* Bi1 Li1 O2 (Ibam): r2SCAN meta-GGA calculated smallest direct gap 2.70 eV
* demicheleite-(Cl) (BiSCl) (Pnma): r²SCAN+D4 calculated smallest direct gap 2.28 eV [experiment: band gap = 1.89 eV (SbSI type)]
* Ag2 Mo1 O6 Te1 (R3): HSE06 hybrid DFT calculated smallest direct gap 3.40 eV, calculated SOC-corrected band gap 3.17 eV
* Ag1 La1 S4 Si1 (I4̄): HSE06 hybrid DFT calculated smallest direct gap 1.54 eV [experiment: Ag1 La1 S4 Si1 (P21/c): band gap = 3.33 eV]
* Ge2 O5 Pb1 (C2/c): HSE06 hybrid DFT calculated smallest direct gap 3.69 eV
* KBi2VO6 (R3): HSE06 hybrid DFT calculated smallest direct gap 2.88 eV
* Bi2Te3 (P-3m1): HSE06 hybrid DFT calculated smallest direct gap 1.03 eV [experiment: Bi2Te3 (R-3m): smallest direct gap = 0.18 eV]
* Na3 O1 P1 S3 (Cmc2₁): HSE06 hybrid DFT calculated smallest direct gap 4.14 eV
* Ca1 Cl1 O3 V1 (Pnma): HSE06 hybrid DFT calculated smallest direct gap 4.21 eV
* Al2 Te4 Zn1 (I4̄): HSE06 hybrid DFT calculated smallest direct gap 2.53 eV
* CsNbS2 (P63/mmc): HSE06 hybrid DFT calculated smallest direct gap 1.34 eV
* BaGa4O7 (C2/c): HSE06 hybrid DFT calculated smallest direct gap 4.28 eV
* Ge1 K2 O2 S1 (C2/m): HSE06 hybrid DFT calculated smallest direct gap 4.29 eV
* Ag1 Al1 Sn1 Te4 (I4̄): HSE06 hybrid DFT calculated smallest direct gap 1.31 eV
* beta-SnF₂ (P2₁2₁2₁): HSE06 hybrid DFT calculated smallest direct gap 4.92 eV
* Cs2 F6 Li1 Tl1 (P3̄m1): HSE06 hybrid DFT calculated smallest direct gap 5.73 eV